DFT results

[PBE0@PBE] InGa5P3As3 [P3m1], at 4.5 GPa: calculated minimum vertical band gap = 2.268 eV
[HSE06@PBE] rutile germanium dioxide, at 4 GPa: calculated bandgap energy = 4.0 eV; vs measured: GeO2 (rutile, P42/mnm) at ambient pressure: band gap 4.68 eV
[DFT-PBEsol] Be3MgO4 [Pm]: Debye characteristic temperature from elastic data = 910.2 K
[PBE0] silver aluminum sulfide [P3m1]: calculated minimum vertical band gap = 3.667 eV; vs measured: AgAlS2 (I-42d): band gap 3.13 eV (single crystal, room-temperature gap)
[DFT (LDA)] Pb3ZrTi2O9 [Pmm2] (remark: doubtful): CBM effective mass = 1.01 m0
[rev-vdW-DF2] Mo2SSeTe2 [P3m1], -2% (0001) biaxial strain: energy difference ΔE with respect to the unstrained lattice = 11.04 meV/atom, direction-averaged in-plane stress σ_ip (positive for tension) = -4.106 GPa
[DFT (LDA)] VWSe4 [P-6m2]: density of states N(E) averaged over approximately E_F ± 0.2 eV = 0.562 states/eV per atom, near-E_F spin polarization = -5.75 %, largest local magnetic moment (spin contribution) = 0.148 μB
[DFT-PBE] W6RhPt [P4/mmm] (remark: doubtful: it includes the strain energy of another functional's geometry): E_f = 0.1 eV per atom
[DFT-PBE] YLaSiGeO7 [P1], +2.4% (010) biaxial strain: calculated bandgap energy = 4.4 eV
[PET-OMat-S (machine-learned potential)] MnFeP2 [Cc]: mean atomic volume = 12 A^3/atom
[DFT (LDA)] Cr2SbP2 [P63/mmc] (remark: doubtful: it includes the strain energy of another functional's geometry): E_f = 0.0 eV per atom
[r2SCAN+D3(BJ)] PbCdSSe [P-6m2] (remark: doubtful: it includes the strain energy of another functional's geometry): E_f = -0.5 eV per atom
[DFT-PBEsol] Hf3ZrN2 [Amm2], uniaxial strain ∥ [001]: -2.4%: longest Hf–neighbour distance in the first coordination sphere = 2.241 Å, mean lateral strain ε_lat = 0.553 %
[MACE-MPA-0 (machine-learned potential)] LiBiHf2O6 [R3]: E_f = -2.8 eV per atom
[DFT-r2SCAN] Ag2CrF5 [C2/c]: net spin moment = 0.0 Bohr magnetons per atom
[PET-OMat-S (machine-learned potential)] Fe2CoAg [Pmmm]: mean atomic volume = 13 A^3/atom
[DFT-PBEsol] NbSSe [P-6m2], P-6m2-ordered, unlike-pair fraction 30% (remark: doubtful): density of states N(E) averaged over approximately E_F ± 0.4 eV = 0.706 states/eV per atom
[DFT (LDA)] PbGe3 [P3m1]: E_f = 0.2 eV per atom
[DFT (LDA)] zinc tin arsenide [P-4m2]: mean atomic volume = 25 A^3/atom; vs measured: ZnSnAs2 (I-42d): volume 25.04 Å³/atom (diffraction)
[HSE06@PBE] calcium iodide [P42/mnm]: calculated minimum vertical band gap = 4.585 eV
[DFT-PBEsol] TiSi3O8 [P3m1], +1.5% biaxial strain in the (10-10) plane: directionally averaged hole effective mass (harmonic mean) = 1.461 m0, energy difference ΔE with respect to the unstrained lattice = 4.757 meV/atom, direction-averaged in-plane stress σ_ip (positive for tension) = 2.778 GPa
[DFT-PBEsol] Ge9Si2C5 [Pm]: mean atomic volume = 16 A^3/atom
[SevenNet-l3i5 (machine-learned potential)] LaAu2 [Imma]: E_f = -0.8 eV per atom
[PBE+D3(BJ)] MoSSe [P-3m1]: bulk modulus B = 59 GPa